DFT results

beta-Nb2N (space group P-31m); MACE-MPA-0 (machine-learned potential); energy of formation -0.87 eV/atom; vs experiment: formation enthalpy = -255.6 kJ/mol (298.15 K, combustion bomb calorimetry)
Mg2SnSiO6 (space group R3), +0.75% biaxial strain in the (10-10) plane; MACE-MPA-0+D3(BJ) (machine-learned potential); energy relative to the unstrained cell 1.111 meV/atom; mean in-plane stress, positive in tension 2.308 GPa
PdNi3 (space group C2/m), +2.4% uniaxial strain along [001]; MACE-MPA-0 (machine-learned potential); volume 12.2 Å³/atom
SnSi3O8 (space group Immm); PBE0@PBE; calculated band gap 5.98 eV
TiSi2O6 (space group C222), on the lattice of SnSi2O6; PBE0; calculated band gap 6.56 eV
cubic PbTiO3 (space group Pm-3m); PBE; energy of formation -2.27 eV/atom; vs experiment: PbTiO3 (macedonite, P4mm): formation enthalpy = -1198.7 kJ/mol (298.15 K)
Na4Mg2SeS3 (space group Fmm2); PBEsol; volume 25.3 Å³/atom
Ga2TeSe, 2D sheet; LDA (remark: doubtful); electron affinity 3.99 eV
Sr2YSbO6 (space group Fm-3m); PBEsol; mean electron mass 0.36 m_e
D022-TiGa3 (space group I4/mmm), on the lattice of TiAl3; LDA; density of states within about 0.2 eV of the Fermi level 0.387 states/eV per atom; mean Fermi velocity 5.143 10⁵ m/s
wurtzite CdS (space group P6_3mc); PET-OMAD-S (machine-learned potential); volume 24.8 Å³/atom; vs experiment: volume = 25.12 Å³/atom (diffraction)
AlBP2 (space group P-6m2), at 3 GPa; PBE+D3(BJ); calculated band gap 0.00 eV
In2AlP3 (space group I-4m2), on the lattice of In2AlAs3; r2SCAN; bulk modulus 46 GPa
LuAl2BO6 (space group R32); PBEsol; volume 9.3 Å³/atom
TiNbC2 (space group P4/mmm); PBE; bulk modulus 278 GPa
BeEu3Pd8 (space group P6_3/mmc); PBE+U; net moment 1.75 μB/atom
L10 PdFe (space group P4/mmm), spins alternating (110) planes; PBE; largest spin moment on one atom 2.769 μB; vs experiment: PdFe (P4/mmm): ordered moment = 3.01 μB (for Fe, extrapolated from room temperature to 0 K, by neutron diffraction)
KInP2S7 (space group C2), -3% biaxial strain in the (010) plane; PBEsol; volume 23.7 Å³/atom; vs experiment: unstrained KInP2S7 (C2): volume = 24.74 Å³/atom (diffraction)
InGaAlP3 (space group P3m1); PBE; calculated band gap 0.98 eV
wurtzite GaN (space group P63mc), -0.75% biaxial strain in the (0001) plane; PBEsol; energy relative to the unstrained cell 1.822 meV/atom; mean in-plane stress, positive in tension -3.318 GPa
GeSi2O6 (space group C222), +3.6% biaxial strain in the (100) plane, other dimensions held; PBEsol (remark: doubtful); hole mass (harmonic mean over directions) 2.774 m_e
RbLiS (space group P4/nmm); PBEsol+D3(BJ); energy of formation -1.38 eV/atom
In2Al2AsSb3 (space group Imm2); rSCAN; calculated band gap 0.00 eV
Ga5AlP2As4 (space group R3), at 2 GPa; PBEsol+D3; hole mass (harmonic mean over directions) 0.199 m_e